Crystal, Symmetry, Case, Theory, Volume per atom [Å³ per atom], observed
hexagonal Ga1 Si1 Sr1, P-6m2, -, HISS+SOC, 23.8, -
Al4RhNi, I422, -, HSE, 14.9, -
orthorhombic C1 Hf1 Mo1 N2 Zr1, Cmcm, pressurized to 8 GPa, r²SCAN, 11.2, -
hexagonal Au1 Ge1 Sc1, P6_3mc, uniaxial strain ∥ [11-20]: +0.5%, r²SCAN, 18.7, unstrained Au1 Ge1 Sc1 (P63mc): volume = 18.34 Å³/atom (diffraction)
orthorhombic Ba1 Co2 Ga2 Sn4 Sr1, Amm2, -, PET-OMat-S (machine-learned potential), 23.9, -
InSb3STe2Se3, Cm, -, r²SCAN+D3(BJ), 28.3, -
tetragonal Au1 Hf1 Ni1 Ti1, P4mm, -, r²SCAN, 16.3, -
ZrInZn2, I-4m2, -, rev-vdW-DF2, 19.0, -
B1 CaTe, -, biaxially strained by +3% in the (110) plane, vdW-DF-cx, 33.1, unstrained CaTe (Fm-3m): volume = 31.93 Å³/atom (diffraction)
hexagonal Mo1 N2 Zn1, P6_3/mmc, biaxially strained by +1.5% in the (10-10) plane, PET-MAD-S 1.6+D3(BJ) (machine-learned potential), 9.8, -
orthorhombic ordered RhCd0.5Mg1.5, Cmmm, -, r²SCAN+D3(BJ), 15.9, -
Pd5Al, C2/m, -, HSE, 14.6, -
ScCo3B2, P6/mmm, +2% uniaxial strain along [11-20], r²SCAN, 10.1, unstrained ScCo3B2 (P6/mmm): volume = 10.27 Å³/atom (diffraction)
trigonal Hf1 La1 Nb1 O6, P-31c, biaxially strained by +0.5% in the (0001) plane, r²SCAN+D3(BJ)-ATM, 14.3, -
orthorhombic Ba1 Pd1 Sb2, Cmcm, -, PET-MAD-S 1.6 (machine-learned potential), 28.4, -
cubic Na2 P1 Rb1, Fm-3m, -, MACE-MPA-0+D3(BJ) (machine-learned potential), 23.4, -